Calculated properties

BaLiTeF (P4/nmm, no. 129); PBEsol; atomic volume: 24 Å^3/atom
Mo6C5 (C2/m, no. 12); r2SCAN; atomic volume: 11 Å^3/atom
zinc-blende ZnTe; Stillinger-Weber (force field); atomic volume: 28 Å^3/atom [observed: volume 28.08 Å³/atom (diffraction)]
PbZnS2 (Cm, no. 8); PBEsol; atomic volume: 24 Å^3/atom
Cr2Te3 (R-3, no. 148); PBE; atomic volume: 25 Å^3/atom [observed: Cr2Te3 (P-31c): volume 24.27 Å³/atom (diffraction)]
ordered InTe0.5Se0.5 (Cm, no. 8); PBE+D3(BJ); atomic volume: 32 Å^3/atom
ordered Hf3Zr0.5Ti0.5CN3 (Pm, no. 6); PBE; atomic volume: 12 Å^3/atom
NbP2 (C2/m, no. 12); PBEsol; atomic volume: 16 Å^3/atom
low cristobalite (SiO2); PBEsol; atomic volume: 15 Å^3/atom [observed: volume 14.27 Å³/atom (296 K, diffraction)]
Ti6VW3Si6 (P312, no. 149); PBE; atomic volume: 15 Å^3/atom
BaPbLaPO6 (F-43m, no. 216); r2SCAN; atomic volume: 14 Å^3/atom
ordered Na0.5Li0.5Cl (P4/mmm, no. 123); r2SCAN; atomic volume: 20 Å^3/atom
ordered In0.8Al0.1Ga0.1P0.6As0.4 (P1, no. 1); PET-OMAD-S (machine-learned potential); atomic volume: 25 Å^3/atom
delafossite AgInO2 (R-3m); PBE; atomic volume: 16 Å^3/atom [observed: volume 14.63 Å³/atom (diffraction)]
AlYO3 (P3m1); LDA; atomic volume: 11 Å^3/atom [observed: AlYO3 (P63/mmc): volume 12.34 Å³/atom (diffraction)]
InAs (I-4m2, no. 119); PET-MAD-S 1.6 (machine-learned potential); atomic volume: 23 Å^3/atom [observed: InAs (F-43m): volume 27.79 Å³/atom (diffraction)]
CdCl2 (R-3m, no. 166); MACE-MPA-0+D3(BJ) (machine-learned potential); atomic volume: 25 Å^3/atom [observed: volume 24.94 Å³/atom (diffraction)]
ordered VTa0.5Nb0.5O4 (C222, no. 21); r2SCAN; atomic volume: 12 Å^3/atom
ZnSiN2 (R3m, no. 160); PET-OMAD-S (machine-learned potential); atomic volume: 10 Å^3/atom
InSbGaAl2As5 (Cm); PBEsol; atomic volume: 25 Å^3/atom
Hf2ZrIn3C6 (P2/m, no. 10); PBEsol; atomic volume: 13 Å^3/atom
BeCl2 (P-3m1, no. 164); MACE-MPA-0+D3(BJ) (machine-learned potential); atomic volume: 18 Å^3/atom [observed: BeCl2 (Ibam): volume 22.58 Å³/atom (diffraction)]
ScAlSi2O7 (C2, no. 5); SevenNet-0 (machine-learned potential); atomic volume: 11 Å^3/atom
ordered Hf0.5Zr0.5O2 (P21, no. 4); PBE; atomic volume: 12 Å^3/atom